First-principles data

When Ta<sub>4</sub>AlC<sub>3</sub> MAX phase is calculated with HSE, the elastic constant C33 is 458 GPa, the elastic constant C44 is 148 GPa and the elastic constant C66 is 178 GPa. When delafossite CoPdO<sub>2</sub> is calculated with r2SCAN+U, the elastic constant C33 is 617 GPa, the elastic constant C44 is 60.5 GPa and the elastic constant C66 is 110 GPa. We ran optB86b-vdW on LiAlSi2O6 (space group C2/c) and found that its elastic constant C33 is 267 GPa, its elastic constant C44 is 95.9 GPa and its elastic constant C66 is 79.2 GPa. In experiments on KF (Fm-3m), the C44 is 12.32 GPa (single crystal, 300 K). When rocksalt KF is calculated with B3LYP, the elastic constant C33 is 64.4 GPa, the elastic constant C44 is 14.5 GPa and the elastic constant C66 is 14.5 GPa. We ran r2SCANh on rhombohedral RbTi<sub>2</sub>(PO<sub>4</sub>)<sub>3</sub> (space group R-3c) and found that its elastic constant C33 is 250 GPa, its elastic constant C44 is 89.2 GPa and its elastic constant C66 is 54.5 GPa. In the lab, PbS (Fm-3m) shows a C44 of 24.8 GPa (galena, single crystal, 298 K). We ran GGA-PBEsol on galena (PbS) (space group Fm-3m) and found that its elastic constant C33 is 149 GPa, its elastic constant C44 is 19.6 GPa and its elastic constant C66 is 19.6 GPa. When orthorhombic NaOsO<sub>3</sub> (space group Pnma) is calculated with vdW-DF-cx, the elastic constant C33 is 255 GPa, the elastic constant C44 is 67.1 GPa and the elastic constant C66 is 72.9 GPa. When chalcopyrite ZnSnP<sub>2</sub> (space group I-42d) is calculated with GGA-PBEsol, the elastic constant C33 is 111 GPa, the elastic constant C44 is 53.5 GPa and the elastic constant C66 is 53.4 GPa.